Computed values

wurtzite MgO (P63mc), -1% biaxial strain in the (10-10) plane
functional: r²SCAN+D3(BJ)
energy relative to the unstrained structure: 1.268 meV per atom
direction-averaged in-plane stress σip (positive for tension): -1.423 GPa

D022 NbNi3
functional: CHGNet 0.3.0 (machine-learned potential)
average volume per atom: 12.4 Å^3/atom
experimental value: volume = 12.14 Å³/atom (diffraction)

Ag5CuSn2 (Pmm2), uniaxial [010] strain of +1%, laterally clamped
functional: r²SCAN+D3(BJ)
electronic density of states near the Fermi level (within about 0.2 eV): 0.262 states/eV per atom

CoPdNi (P3m1)
functional: DFT-r2SCAN
electronic density of states near the Fermi level (within about 0.2 eV): 1.066 states/eV per atom
average vF: 3.338 10⁵ m/s
degree of spin polarisation around EF: -72.28 %
maximum spin magnetic moment on a single atom: 2.078 μ_B